Calculated properties

- intermetallic MnGa4 (#229), at 4 GPa: rSCAN density of states N(E) averaged over approximately EF ± 0.4 eV 0.242 states/eV per atom, largest local magnetic moment (spin contribution) 1.691 Bohr magnetons; vs lab value: MnGa4 (cubic PtHg4 type, Im-3m) at ambient pressure: ordered moment = 0.8 μB (for Mn, 1.5 K, neutron powder diffraction)
- intermetallic Sc3ZnAl2 (#123), -3% biaxial strain in the (110) plane: MACE-MPA-0 (machine-learned potential) lowest Γ-point phonon frequency excluding acoustic modes (imaginary reported as negative) 115.1 cm-1
- Li2AlGaI8 (C2), +1.5% uniaxial strain along [001]: SevenNet-l3i5 (machine-learned potential) energy relative to the unstrained structure 0.133 meV per atom, uniaxial stress (tension positive) 0.062 GPa
- Sr2Si3Ge (Pmm2): HSE06 hybrid DFT formation energy per atom -0.31 eV atom⁻¹
- Al3GaO4 (P1), -2.4% uniaxial strain along [001]: r2SCAN meta-GGA (remark: without LO-TO splitting) top zone-centre optical mode 772 cm-1
- Cd2AsBr (#122): r2SCAN meta-GGA average volume per atom 31.3 Å3/atom
- intermetallic ScPt2Ga (#194): DFT (PBEsol) bulk elastic modulus 168 GPa
- hafnium titanium sulfide (Hf5TiS6) (#189), +1% biaxial strain in the (0001) plane: r2SCAN meta-GGA calculated VBM–CBM gap 0.00 eV
- HgCd3S2Te2 (#156), +2% uniaxial strain along [0001]: N12 energy relative to the unstrained structure 2.023 meV per atom, uniaxial stress (tension positive) 1.230 GPa
- AlBP2 (#115), at 12 GPa: HSE06 hybrid DFT calculated VBM–CBM gap 1.09 eV
- L12 MnPt3 (Pm-3m): DFT (PBEsol) (remark: without LO-TO splitting) top zone-centre optical mode 210 cm-1
- lithium aluminum iridium oxide (Li2AlIrO4) (#10): HSE06 hybrid DFT calculated lowest direct bandgap 3.676 eV